Formula  Space group  System  Method  Result  lab value
Ti₇C₃N₄  R3m  S-on-N substitution (site 3 of 4), 8.33% S substitution  DFT-r2SCAN  lattice parameter along the a axis 3.046 Å; cell length c 52.41 Å; avg. dopant–NN distance (6 neighbors) 2.367 Å; volume change per atom 2.781 %  -
D023-ZrGa₃  I4/mmm  -  DFT-PBE  lattice parameter along the a axis 3.990 Å; cell length c 17.57 Å; ρ 7.131 g/cm^3; ⟨d_NN⟩ 2.822 Å; separation of the closest pair of atoms 2.821 Å  a = 3.96, c = 17.439 Å (D023)
Na3AuO  Pm-3m  -  DFT-PBEsol  lattice parameter along the a axis 4.548 Å; ρ 4.976 g/cm^3; ⟨d_NN⟩ 2.463 Å; average nearest-neighbor distance around Na (CN = 2) 2.274 Å  -
Si₂CGe  Cm  -  DFT-PBEsol  lattice parameter along the a axis 11.59 Å; unit-cell parameter b 3.417 Å; cell length c 10.04 Å  -
PbZnS2  R3m  Br substituting for S (3-fold site), 1 in 14  r2SCAN+rVV10  lattice parameter along the a axis 3.876 Å; cell length c 22.31 Å; avg. dopant–NN distance (3 neighbors) 2.700 Å; volume change per atom 2.010 %  -
Hf₃SSe₄Te  P3m1  -  PBE+D3(BJ)  lattice parameter along the a axis 3.713 Å; cell length c 18.46 Å  -
CoCuAl  F4̄3m  Cd-on-Al substitution, substitution level 1/8  DFT-PBEsol  lattice parameter along the a axis 5.496 Å; avg. dopant–NN distance (4 neighbors) 2.452 Å; volume change per atom 1.735 %  -
Ru₂Ir₅Co₅  P3m1  Pt-on-Ru substitution (next to 6 Co and 6 Ru), 25% Pt substitution  DFT-PBEsol  lattice parameter along the a axis 2.661 Å; cell length c 24.84 Å; avg. dopant–NN distance (12 neighbors) 2.646 Å; volume change per atom 0.823 %  -
thallium arsenic selenide  R3m  P-on-Se substitution, substitution level 1/12  DFT-r2SCAN  lattice parameter along the a axis 10.27 Å; cell length c 7.001 Å; average distance from the impurity site to its closest neighbour 2.260 Å; volume change per atom -0.904 %  -
GST124  R3m  In-on-Ge substitution, substitution level 1/4  rev-vdW-DF2  lattice parameter along the a axis 4.292 Å; cell length c 41.34 Å; avg. dopant–NN distance (3 neighbors) 2.965 Å; volume change per atom 0.763 %  -
ordered Sn₀.₅Si₀.₅O₂  Cmmm  F-on-O substitution (3-fold site), substitution level 1/16  DFT-PBEsol  lattice parameter along the a axis 6.460 Å; unit-cell parameter b 6.479 Å; cell length c 2.944 Å; average distance from the impurity site to its closest neighbour 1.762 Å; volume change per atom 3.095 %  -
ordered GeS₀.₅Te₀.₅  Cm  In-on-Ge substitution (site 4 of 4), substitution level 1/16  DFT-PBEsol  lattice parameter along the a axis 7.124 Å; unit-cell parameter b 3.973 Å; cell length c 13.14 Å; avg. dopant–NN distance (6 neighbors) 2.918 Å; volume change per atom 0.184 %  -
α-Sr₂CrO₄  -  Fe-on-Cr substitution, substitution level 1/5  DFT-PBEsol  lattice parameter along the a axis 3.779 Å; cell length c 12.40 Å; avg. dopant–NN distance (6 neighbors) 1.917 Å; volume change per atom 0.549 %  -
ordered CdSn₂S₁.₅Se₁.₅  P2/m  -  DFT-PBEsol  lattice parameter along the a axis 7.066 Å; unit-cell parameter b 4.082 Å; cell length c 9.853 Å; ρ 6.035 g/cm^3; ⟨d_NN⟩ 2.825 Å; β (conventional cell) 90.04 °  -
In₃P₂As  I4̄m2  S-on-As substitution, substitution level 1/5  DFT-PBEsol  lattice parameter along the a axis 4.205 Å; cell length c 17.93 Å; avg. dopant–NN distance (4 neighbors) 2.629 Å; volume change per atom 0.394 %  -
GeSi₂N₄  R3m  Al-on-Si substitution (6-fold site), substitution level 1/8  DFT (LDA)  lattice parameter along the a axis 5.558 Å; cell length c 13.73 Å; avg. dopant–NN distance (6 neighbors) 1.955 Å; volume change per atom 1.045 %  -
zircon-type lutetium phosphate  I4₁/amd  Sr-on-Lu substitution, substitution level 1/6  DFT-PBEsol  lattice parameter along the a axis 6.865 Å; cell length c 6.011 Å; avg. dopant–NN distance (8 neighbors) 2.418 Å; volume change per atom 3.110 %  -
GaAlSb2  R3m  As substituting for Sb (next to 1 Al and 3 Ga), 1 in 32  DFT-PBE  lattice parameter along the a axis 4.388 Å; cell length c 21.49 Å; avg. dopant–NN distance (4 neighbors) 2.548 Å; volume change per atom -0.672 %  -
Cr₃MnGaAl  P4mm  -  DFT-PBEsol  lattice parameter along the a axis 2.898 Å; cell length c 8.565 Å; ρ 7.103 g/cm^3; ⟨d_NN⟩ 2.424 Å; separation of the closest pair of atoms 2.341 Å  -
Cd3MnTe4  Pmm2  Sb substituting for Te (next to 3 Cd and 1 Mn), 1 in 16  DFT-r2SCAN  lattice parameter along the a axis 4.612 Å; unit-cell parameter b 9.114 Å; cell length c 6.503 Å; avg. dopant–NN distance (4 neighbors) 2.767 Å; volume change per atom -0.298 %  -
sphalerite-type cadmium telluride  -  -  DFT (LDA)  lattice parameter along the a axis 6.422 Å  a = 6.477 Å
In3Al2As4Sb  Cm  -  DFT-PBEsol  lattice parameter along the a axis 7.355 Å; unit-cell parameter b 4.247 Å; cell length c 17.63 Å  -
TiPt₃SSe₇  Pm  -  PBE+D3(BJ)  lattice parameter along the a axis 6.239 Å; unit-cell parameter b 3.665 Å; cell length c 10.59 Å  -
Ir₂CoAl  P3̄m1  -  DFT-PBE  lattice parameter along the a axis 2.761 Å; cell length c 8.258 Å  -